First-principles data

- spinel cadmium chromium sulfide (Fd-3m, no. 227): HSE03 largest spin moment on one atom 3.044 μB [experiment: ordered moment = 3 μB (normal cubic spinel, single crystal, for Cr, 2 K, SQUID magnetometry)]